Compound  Symmetry  Method  Largest site-resolved magnetic moment [Bohr magnetons]  Volume magnetization μ0M [T]  abs(P(EF)) [%]  Energy of the lowest non-ferromagnetic order relative to the ferromagnetic state [meV per magnetic atom]  measured
FeB-type MnB  Pnma  r²SCAN  2.15  1.46  28  114  saturation moment per atom 0.93 μB (VSM)